Computed values

Q: What does PBE give for CoCu (R-3m)?
A: The volume per atom is 12 Å³/atom.

Q: What does EAM (force field) give for WMoAl$_{10}$ (P312) ((0001)-plane biaxial strain: -2%)?
A: The volume per atom is 17 Å³/atom.

Task: estimate the PBE result for In$_{2}$CN (R-3m).
Answer: volume per atom 14 Å³/atom

Task: estimate the PBE result for Ti$_{2}$TaWRu$_{4}$ (P4/mmm).
Answer: volume per atom 15 Å³/atom

Task: estimate the PET-OMat-S+D3(BJ) (machine-learned potential) result for WSeTe (P63mc) (+1.5% biaxial strain in the (0001) plane).
Answer: volume per atom 23 Å³/atom

Q: What does PBE give for Zn4TeSe3 (P-43m) (at 8 GPa)?
A: The volume per atom is 22 Å³/atom.

Q: What does PBE+U give for K$_{2}$Co$_{2}$O$_{3}$ (P2$_{1}$/c)?
A: The volume per atom is 15 Å³/atom.

Task: estimate the PET-OMat-S (machine-learned potential) result for mu-Nb$_{6}$Co$_{7}$ (R-3m) ((0001)-plane biaxial strain: +1%).
Answer: volume per atom 14 Å³/atom

Task: estimate the PBE result for In3AlP3As (Pmmm).
Answer: volume per atom 21 Å³/atom

Task: estimate the WC result for Mo$_{6}$CoCu (Pm-3).
Answer: volume per atom 14 Å³/atom

Q: What does PBE give for Ni2Cu3Al (Pm) (+1.2% biaxial strain in the (001) plane)?
A: The volume per atom is 12 Å³/atom.

Q: What does PBE+D3(BJ) give for NaMgAs (P4/nmm) (-2.4% biaxial strain in the (001) plane)?
A: The volume per atom is 22 Å³/atom.
In the lab, unstrained NaMgAs (P4/nmm) shows a volume of 23.26 Å³/atom (diffraction).

Task: estimate the PBE+D3(BJ) result for zinc-blende AlAs (F-43m).
Answer: volume per atom 23 Å³/atom
In experiments on it, the volume is 22.67 Å³/atom (diffraction).

Q: What does MACE-MPA-0 (machine-learned potential) give for SrPt$_{2}$As$_{2}$ (P4/nmm)?
A: The volume per atom is 20 Å³/atom.

Q: What does r2SCAN+D3(BJ) give for Mo$_{2}$SSe$_{3}$ (P-3m1) ((0001)-plane biaxial strain: +1.5%)?
A: The volume per atom is 20 Å³/atom.

Task: estimate the PBEsol result for TiMoCu$_{4}$ (F-43m).
Answer: volume per atom 13 Å³/atom

Task: estimate the PET-MAD-S 1.6 (machine-learned potential) result for SiGe (R-3m) ((0001)-plane biaxial strain: -1%).
Answer: volume per atom 21 Å³/atom

Task: estimate the PET-OMat-S (machine-learned potential) result for CuMn4AlSe8 (F-43m).
Answer: volume per atom 21 Å³/atom

Task: estimate the PET-OMat-S+D3(BJ) (machine-learned potential) result for Rb$_{2}$PdC$_{2}$ (P-3m1).
Answer: volume per atom 26 Å³/atom
As measured, it has a volume of 26.30 Å³/atom (diffraction).

Q: What does PBEsol+D3 give for LuBi$_{2}$O$_{4}$Cl (P4/mmm) ((001)-plane biaxial strain: -0.5%)?
A: The volume per atom is 16 Å³/atom.
Experiment gives unstrained LuBi2O4Cl (P4/mmm) a volume of 16.18 Å³/atom (diffraction).

Q: What does PBEsol give for KFeSSe (Cc) (remark: not the ground state)?
A: The volume per atom is 24 Å³/atom.

Q: What does AM05 give for wurtzite BeS (P63mc)?
A: The volume per atom is 14 Å³/atom.

Q: What does rVV10 give for tetragonal CsO$_{2}$ (I4/mmm) ((001)-plane biaxial strain: -3.6%)?
A: The volume per atom is 21 Å³/atom.
In experiments on unstrained CsO2 (I4/mmm), the volume is 24.55 Å³/atom (diffraction).

Q: What does PBE give for BeSO4 (I-4) (at 2 GPa)?
A: The volume per atom is 12 Å³/atom.
In the lab, BeSO4 (I-4) at ambient pressure shows a volume of 11.59 Å³/atom (diffraction).

Q: What does PBE give for Hf4ZrC2N3 (Imm2) (-1% biaxial strain in the (001) plane)?
A: The volume per atom is 12 Å³/atom.

Q: What does PBE give for PtNi$_{3}$AuZn$_{3}$ (P-4m2) ((100)-plane biaxial strain: -1.6%)?
A: The volume per atom is 13 Å³/atom.

Q: What does MACE-MPA-0 (machine-learned potential) give for ReRu$_{4}$Ir$_{3}$ (P3m1)?
A: The volume per atom is 14 Å³/atom.

Task: estimate the PBE result for TlSe (I4/mcm).
Answer: volume per atom 31 Å³/atom
In experiments on it, the volume is 28.02 Å³/atom (diffraction).

Task: estimate the PBE+D3(BJ) result for AuCuSn$_{2}$ (Pnnm) ((100)-plane biaxial strain: +1.5%).
Answer: volume per atom 21 Å³/atom

Task: estimate the MACE-MPA-0 (machine-learned potential) result for TiSiC$_{2}$ (P3m1) ((0001)-plane biaxial strain: +2%).
Answer: volume per atom 12 Å³/atom

Q: What does PBE give for GaGeTaO$_{6}$ (P4$_{2}$nm) (P = 7.5 GPa)?
A: The volume per atom is 10 Å³/atom.

Q: What does MACE-MPA-0 (machine-learned potential) give for kotoite (Mg$_{3}$B$_{2}$O$_{6}$)?
A: The volume per atom is 10 Å³/atom.
Experimentally, it has a volume of 9.29 Å³/atom (diffraction).